{"formula": "IrCo₂GeSi₂", "sg": "Amm2", "xc": "r2SCAN meta-GGA", "DOS within ~0.2 eV of EF [states/eV per atom]": 0.274, "spin polarisation near the Fermi level [%]": 46.27, "maximum site-projected spin moment [μB]": 1.242}
{"formula": "chromium platinum cobalt phosphide CrPt₄CoP", "sg": "P4/mmm", "case": "cell parameters taken from CrPt₄PdP", "xc": "HSE06 hybrid DFT", "DOS within ~0.2 eV of EF [states/eV per atom]": 0.366, "spin polarisation near the Fermi level [%]": 32.77, "maximum site-projected spin moment [μB]": 3.348}
{"formula": "CClN", "sg": "I4mm", "case": "at 2 GPa", "measured": "CClN (Pmmn) at ambient pressure: volume 21.63 Å³/atom (diffraction)", "xc": "rev-vdW-DF2", "mean atomic volume [A^3/atom]": 19.2}
{"formula": "ordered YSc₀.₅In₀.₅N₂", "sg": "Cmmm", "xc": "DFT (PBEsol)", "remark": "doubtful", "static relative permittivity": 89.6}
{"formula": "CaCdOS", "sg": "P63mc", "xc": "DFT (PBEsol)", "average electron effective mass [m_0]": 0.25}
{"formula": "rubidium sodium vanadium oxide RbNa₂VO₄", "sg": "I4̄2m", "xc": "DD-r2SCANH", "calculated Eg [eV]": 7.62}
{"formula": "TiAu₂Al intermetallic", "sg": "P4/mmm", "xc": "r2SCAN meta-GGA", "mean atomic volume [A^3/atom]": 16.5}
{"formula": "Sb₄Te₃", "sg": "R3̄m", "case": "uniaxial strain ε = +2.4% along [0001]", "xc": "r2SCAN+D3(BJ)", "mean transverse normal strain [%]": -0.491}